D022 Al$_{3}$Ti, -0.8% [110] uniaxial strain by DFT-PBE => lattice constant a 3.831 Å, lattice constant c 8.627 Å, density 3.379 g/cm³, mean distance to the nearest neighbour 2.698 Å, shortest distance from Al to its first shell of neighbours 2.698 Å, longest distance from Al to its first shell of neighbours 2.884 Å [lab value: unstrained Al3Ti (I4/mmm): density 3.4 g/cm³; unstrained Al3Ti (Al3Ti type (DO22), I4/mmm): a = 3.85, c = 8.6 Å]
stannite-type SnZnCu$_{2}$Se$_{4}$, (001) in-plane biaxial strain of +3% by DFT-PBE => lattice constant a 5.937 Å, lattice constant c 11.08 Å, density 5.331 g/cm³, mean distance to the nearest neighbour 2.483 Å, shortest distance from Zn to its first shell of neighbours 2.530 Å, longest distance from Zn to its first shell of neighbours 2.530 Å [lab value: unstrained SnZnCu2Se4 (stannite, I-42m): a = 5.684, c = 11.353 Å (XRD), density 5.67 g/cm³ (298 K)]
ordered Sc$_{0.8}$In$_{0.2}$N [R$\bar{3}$m, no. 166] by MACE-MPA-0 (machine-learned potential) (remark: without LO-TO splitting) => highest zone-center phonon 606 cm-1
rhombohedral Bi [R$\bar{3}$m, no. 166] by hybrid DFT (HSE06) => calculated band gap 0.00 eV [lab value: smallest direct gap 0.01 eV (0 K, L-point gap of a semimetal, indirect band overlap)]
Cu$_{5}$IrWTi$_{3}$ [Amm2, no. 38], pressurized to 8 GPa by DFT (r2SCAN) => calculated band gap 0.00 eV
Sn2SSe3 [P-3m1], +0.5% biaxial strain in the (0001) plane by GLLB-SC => hole mass (harmonic mean over directions) 0.648 m_e
CdSnSe2 [P-6m2], at 1.5 GPa by DFT (r2SCAN) => density of states within about 0.2 eV of the Fermi level 0.252 states/eV per atom
wurtz-stannite Cu$_{2}$MgSiSe$_{4}$ by DFT (r2SCAN) => lattice constant a 7.949 Å, lattice constant b 6.783 Å, lattice constant c 6.513 Å, density 4.685 g/cm³, mean distance to the nearest neighbour 2.356 Å, shortest distance from Mg to its first shell of neighbours 2.555 Å [lab value: a = 7.953, b = 6.797, c = 6.507 Å (293 K, diffraction, on the paper's own axes), density 4.676 g/cm³ (orthorhombic, single crystal, calculated from X-ray cell)]
NbTaAsP [Imm2, no. 44], ε$_{biax}$ = -3% in the (001) plane, all other strains zero by DFT-PBE => mean distance to the nearest neighbour 2.509 Å, shortest distance from As to its first shell of neighbours 2.551 Å, longest distance from As to its first shell of neighbours 2.580 Å
ordered Hg$_{0.5}$Zn$_{0.5}$Cl$_{2}$, two-dimensional structure by DFT-PBE => lattice constant a 3.781 Å, lattice constant b 6.579 Å, mean distance to the nearest neighbour 2.521 Å, height between the outermost atoms 2.894 Å
rock-salt LaN [Fm-3m] by PET-MAD-S 1.6 (machine-learned potential) => bulk modulus 136 GPa [lab value: bulk modulus 135 GPa (rocksalt (B1), powder, 300 K, high-pressure XRD)]
PbHfO2S [P4/mmm], at 3 GPa by DFT (LDA) => bulk modulus 155 GPa
YCsO$_{2}$ [P4mm, no. 99] by MACE-MPA-0 (machine-learned potential) => formation energy -2.30 eV/atom
SrLaFe2O6 [P4/mmm], spins alternating (001) planes by DFT-PBE => density of states within about 0.2 eV of the Fermi level 0.360 states/eV per atom, largest spin moment on one atom 3.135 μB
TiVO4 [Cm], +2.4% biaxial strain in the (010) plane, other dimensions held by DFT-PBE => largest spin moment on one atom 0.732 μB, mean in-plane stress, positive in tension 8.025 GPa
AlGaNAs [P3m1, no. 156], +2.4% uniaxial deformation along [11$\bar{2}$0], cell otherwise fixed by DFT-PBEsol => mean distance to the nearest neighbour 2.088 Å, shortest distance from Ga to its first shell of neighbours 1.974 Å, longest distance from Ga to its first shell of neighbours 1.974 Å